In2Te5(II) in C2/c, isolated sheet, 3 ML; vdW-DF-cx; ionization energy 5.05 eV
Cu2SnS3 (0 1 0) surface in Fdd2, film 17.1 angstroms in thickness; PBEsol+D3(BJ); ionization energy 4.92 eV; vs expt.: Cu2SnS3 (Cc): ionisation energy 5.18 eV (powder, photoemission yield spectroscopy)
HfMnO4 (0 1 0) surface in P2/c, film 10.3 angstroms in thickness; GGA-PBEsol (remark: not the ground state); ionization energy 6.76 eV
PtBiS (0 0 1) surface in P213, film 6.3 angstroms in thickness; r²SCAN; ionization energy 4.68 eV
MgAuP (11-20) surface in P3m1, film 10.3 angstroms in thickness; GGA-PBEsol; ionization energy 4.81 eV
Ba4SbTe2Br (1 0 0) surface in I4/mmm, film 3.4 angstroms in thickness; r²SCAN; ionization energy 3.13 eV
KGaPo2 (1 0 0) surface in I4/mcm, film 8.7 angstroms in thickness; HSE12; ionization energy 5.58 eV
SrAuAs (1 1 0) surface in I41md, film 4.6 angstroms in thickness; HLE17; ionization energy 4.18 eV
In3Al2N2P3 (0 1 0) surface in Imm2, film 5.8 angstroms in thickness; TASK; ionization energy 4.72 eV
Si3Ge2Sn (1 0 0) surface in I-4m2, H-terminated 6.0 Å slab; r²SCAN; ionization energy 4.57 eV
LiYbO2, (001)-oriented film, with a thickness of about 7 Å; rMS-RPBEl (remark: 4f levels left out); ionization energy 4.72 eV
La2OSe2 in Cmc21, (110) surface, 4.0 Å film; PBEsol+D3(BJ); ionization energy 4.12 eV
RbKAg2Te2 (11-20) surface in P-3m1, film 9.5 angstroms in thickness; r²SCAN; ionization energy 4.58 eV
MgInBr3 (0 0 1) surface in Pnma, film 7.6 angstroms in thickness; DFT-LDA; ionization energy 6.50 eV
Cs2SnCl4Br2 (1 0 0) surface in I4/mmm, film 15.0 angstroms in thickness; GGA-PBEsol; ionization energy 6.92 eV
TiSnS4 (0 0 1) surface in P21/c, film 6.1 angstroms in thickness; r2SCAN+SOC (remark: doubtful: the cells may differ in a second way, such as a distortion that only some of them made, so their differences needn't come from the stated change); ionization energy 5.66 eV